Calculated properties

GGA-PBEsol gives Al2B3N5 in #160 a density of 3.386 g/cm³, a mean distance to the nearest neighbour of 1.622 Å, a lattice constant a of 2.783 Å, a lattice constant c of 34.30 Å and a mean distance from the Al site to its 4 nearest neighbours of 1.805 Å.
r²SCAN gives TlSe-type KInS2 in #140 a density of 3.532 g/cm³, a mean distance to the nearest neighbour of 2.714 Å, a lattice constant a of 7.813 Å, a lattice constant c of 6.718 Å and a mean distance from the K site to its 10 nearest neighbours of 3.359 Å. In the lab, it shows a = 7.769, c = 6.672 Å (TlSe type, 298 K).
GGA-PBEsol predicts that CdZn3S2Te2 in #38 (Ima2 order) has a density of 5.266 g/cm³, a mean distance to the nearest neighbour of 2.455 Å, a lattice constant a of 4.099 Å, a lattice constant b of 8.314 Å and a lattice constant c of 11.62 Å.
r²SCAN gives δ-molybdenum mononitride in #186 a density of 9.091 g/cm³, a mean distance to the nearest neighbour of 2.142 Å, a lattice constant a of 5.734 Å, a lattice constant c of 5.642 Å and a shortest distance from Mo to another atom of 2.130 Å. Experiment gives it a = 5.725, c = 5.608 Å (hexagonal, N superlattice). Experiment gives MoN (hexagonal) a density of 9.18 g/cm³ (theoretical density).
GGA-PBEsol predicts that Cu2GeSTe2 in #156 has a density of 7.015 g/cm³, a mean distance to the nearest neighbour of 2.602 Å, a lattice constant a of 3.775 Å, a lattice constant c of 9.341 Å and a mean distance from the Cu site to its first shell of neighbours of 2.609 Å.
r²SCAN predicts that the K-Ag-Bi compound K3Ag3Bi2 in #187 has a density of 5.628 g/cm³, a mean distance to the nearest neighbour of 3.080 Å, a lattice constant a of 5.446 Å, a lattice constant c of 9.867 Å and a mean distance from the Ag site to its first shell of neighbours of 3.439 Å.
GGA-PBEsol gives BiF3 (bismuth(III) fluoride) in #221 a density of 4.794 g/cm³, a mean distance to the nearest neighbour of 2.258 Å, a lattice constant a of 4.516 Å and a mean distance from the Bi site to its 6 nearest neighbours of 2.258 Å. Experiment gives BiF3 (cubic D03 type, Fm-3m) a density of 8.73 g/cm³.
GGA-PBE gives lanthanum scandium aluminum oxide (LaScAl2O6) in #164 a density of 4.577 g/cm³, a mean distance to the nearest neighbour of 1.947 Å, a lattice constant a of 3.481 Å, a lattice constant c of 11.54 Å and a mean distance from the Sc site to its 6 nearest neighbours of 2.199 Å.
GGA-PBEsol gives the Cu-Al-Pb compound Cu6AlPb in #25 a density of 9.466 g/cm³, a mean distance to the nearest neighbour of 2.542 Å, a lattice constant a of 4.211 Å, a lattice constant b of 5.589 Å, a lattice constant c of 4.588 Å and a mean distance from the Pb site to its 12 nearest neighbours of 2.765 Å.
PBE+D3(BJ) gives PbSnAs2 in R3m a density of 5.852 g/cm³, a mean distance to the nearest neighbour of 2.668 Å, a lattice constant a of 4.176 Å, a lattice constant c of 26.81 Å and a mean distance from the As site to its first shell of neighbours of 2.718 Å.
GGA-PBE gives ordered Mg0.75Zn0.25O in #166 a density of 4.301 g/cm³, a mean distance to the nearest neighbour of 2.129 Å, a lattice constant a of 3.025 Å, a lattice constant c of 29.57 Å and a shortest distance from Zn to another atom of 2.165 Å.
GGA-PBEsol predicts that FePd3B4 in Pm has a density of 9.080 g/cm³, a mean distance to the nearest neighbour of 1.996 Å, a lattice constant a of 4.191 Å, a lattice constant b of 3.076 Å, a lattice constant c of 6.169 Å and a β of the conventional cell of 105.9 °.
rev-vdW-DF2 gives PtCoSTe in R3m a density of 8.493 g/cm³, a mean distance to the nearest neighbour of 2.309 Å, a lattice constant a of 3.870 Å, a lattice constant c of 18.71 Å and a mean distance from the Co site to its 7 nearest neighbours of 2.556 Å.
GGA-PBEsol predicts that Sn2GeSiSe8 in #35 has a density of 5.436 g/cm³, a mean distance to the nearest neighbour of 2.516 Å, a lattice constant a of 8.743 Å, a lattice constant b of 8.800 Å, a lattice constant c of 7.702 Å and a mean distance from the Se site to its first shell of neighbours of 2.589 Å.
GGA-PBEsol gives cesium sodium aluminum chloride (Cs2NaAlCl6) in #225 a density of 3.304 g/cm³, a mean distance to the nearest neighbour of 2.633 Å, a lattice constant a of 10.20 Å and a mean distance from the Al site to its 6 nearest neighbours of 2.334 Å.
LDA predicts that MgSiN2 in R3m has a density of 3.164 g/cm³, a mean distance to the nearest neighbour of 1.770 Å, a lattice constant a of 3.047 Å, a lattice constant c of 15.75 Å and a mean distance from the Si site to its 4 nearest neighbours of 1.819 Å. As measured, MgSiN2 (Pna21) has a density of 3140 kg/m³ (ceramic, 300 K).
GGA-PBEsol predicts that the Sc-Ta-Ga compound ScTaGa2 in #47 has a density of 9.025 g/cm³, a mean distance to the nearest neighbour of 2.810 Å, a lattice constant a of 2.907 Å, a lattice constant b of 3.950 Å, a lattice constant c of 5.854 Å and a mean distance from the Ta site to its 12 nearest neighbours of 2.849 Å.
GGA-PBE predicts that MgCr4Te8 in R-3m has a density of 5.875 g/cm³, a mean distance to the nearest neighbour of 2.742 Å, a lattice constant a of 7.931 Å, a lattice constant c of 19.50 Å and a mean distance from the Te site to its first shell of neighbours of 2.766 Å.
PBE+D3(BJ) predicts that scandium vanadium chloride (ScVCl8) in #3 has a density of 2.531 g/cm³, a mean distance to the nearest neighbour of 2.282 Å, a lattice constant a of 5.954 Å, a lattice constant b of 7.132 Å, a lattice constant c of 6.086 Å and a β of the conventional cell of 105.5 °.
GGA-PBEsol gives the Ni-Cu-Al compound NiCuAl in #156 a density of 6.904 g/cm³, a mean distance to the nearest neighbour of 2.459 Å, a lattice constant a of 2.663 Å, a lattice constant c of 11.69 Å and a mean distance from the Al site to its 12 nearest neighbours of 2.566 Å.
GGA-PBEsol predicts that the La-In compound LaIn3 in #221 has a density of 7.755 g/cm³, a mean distance to the nearest neighbour of 3.320 Å, a lattice constant a of 4.695 Å and a mean distance from the La site to its 12 nearest neighbours of 3.320 Å. As measured, it has a = 4.739 Å.
GGA-PBE predicts that rock-salt lanthanum monoantimonide in #225 (+1.5% biaxial strain in the (001) plane) has a density of 6.013 g/cm³, a mean distance to the nearest neighbour of 3.261 Å, a shortest distance from Sb to its first shell of neighbours of 3.261 Å, a longest distance from Sb to its first shell of neighbours of 3.322 Å and a strain normal to the (001) plane of -0.361 %.
r²SCAN gives cubic perovskite CsCdF3 in Pm-3m a density of 5.555 g/cm³, a mean distance to the nearest neighbour of 2.430 Å, a lattice constant a of 4.488 Å and a mean distance from the F site to its 2 nearest neighbours of 2.244 Å. As measured, CsCdF3 (Pm-3m) has a density of 5.639 g/cm³ (perovskite (cubic), 298 K, X-ray) and a = 4.467 Å (cubic perovskite, 300 K, synchrotron powder x-ray diffraction).
GGA-PBEsol gives Al5BN3Sb3 in #8 (at 3 GPa) a density of 4.887 g/cm³, a mean distance to the nearest neighbour of 2.059 Å and a mean distance from the Sb site to its 4 nearest neighbours of 2.776 Å.
GGA-PBEsol gives Zn2Ga2C3 in R3m a density of 5.972 g/cm³, a mean distance to the nearest neighbour of 2.007 Å, a lattice constant a of 3.367 Å, a lattice constant c of 26.02 Å and a mean distance from the Ga site to its 4 nearest neighbours of 2.072 Å.
GGA-PBEsol gives HfGeO4 in R-3m a density of 8.814 g/cm³, a mean distance to the nearest neighbour of 2.103 Å and a mean distance from the Ge site to its 8 nearest neighbours of 2.100 Å.
r2SCAN+D3(BJ) predicts that Sn5CdO6 in Pm has a density of 6.515 g/cm³, a mean distance to the nearest neighbour of 2.159 Å, a lattice constant a of 6.025 Å, a lattice constant b of 3.830 Å, a lattice constant c of 8.918 Å and a β of the conventional cell of 96.69 °.
GGA-PBEsol gives the W-Ni compound W3Ni in #221 a density of 17.57 g/cm³, a mean distance to the nearest neighbour of 2.732 Å, a lattice constant a of 3.864 Å and a mean distance from the W site to its 12 nearest neighbours of 2.732 Å.
GGA-PBE predicts that GaSbBN3 in #156 has a density of 6.027 g/cm³, a mean distance to the nearest neighbour of 1.809 Å, a lattice constant a of 3.028 Å, a lattice constant c of 16.95 Å and a mean distance from the Sb site to its 4 nearest neighbours of 2.263 Å.
GGA-PBE predicts that ordered Mg0.5Cd0.5Se in #160 has a density of 4.338 g/cm³, a mean distance to the nearest neighbour of 2.617 Å, a lattice constant a of 4.310 Å, a lattice constant c of 21.03 Å and a mean distance from the Se site to its 4 nearest neighbours of 2.637 Å.
GGA-PBEsol gives In3GaP4 in I-43m a density of 5.785 g/cm³, a mean distance to the nearest neighbour of 2.532 Å, a lattice constant a of 6.760 Å and a mean distance from the P site to its 2 nearest neighbours of 2.584 Å.
GGA-PBE predicts that YAlGa4N6 in Cm has a density of 5.299 g/cm³, a mean distance to the nearest neighbour of 1.958 Å, a lattice constant a of 5.737 Å, a lattice constant b of 9.930 Å, a lattice constant c of 5.268 Å and a β of the conventional cell of 90.16 °.